Benchmark for GdCu2Si2 (I4/mmm)

### Lattice constant c
| source | value | notes |
|---|---|---|
| PBEsol | 9.866 Å | calculated |
| expt. | 9.954 Å | ThCr2Si2 type, powder, 300 K, X-ray diffraction |
| expt. | 9.993 Å | polycrystal, 20 K, neutron powder diffraction |

### Volume
| source | value | notes |
|---|---|---|
| PBE | 16.05 Å³/atom | calculated |
| r2SCAN | 15.77 Å³/atom | calculated |
| r2SCAN+rVV10 | 15.61 Å³/atom | calculated |
| MACE-MPA-0 (machine-learned potential) | 16.22 Å³/atom | calculated |
| PBEsol | 15.46 Å³/atom | calculated |
| expt. | 15.37 Å³/atom | diffraction |

### Lattice constant a
| source | value | notes |
|---|---|---|
| PBEsol | 3.958 Å | calculated |
| expt. | 3.999 Å | ThCr2Si2 type, powder, 300 K, X-ray diffraction |
| expt. | 3.922 Å | diffraction |